α-Ti in P63/mmc, +1% biaxial strain in the (11-20) plane; DFT (PBEsol); volume: 17 Å³/atom [measured: unstrained Ti (P63/mmc): volume 17.66 Å³/atom (diffraction)]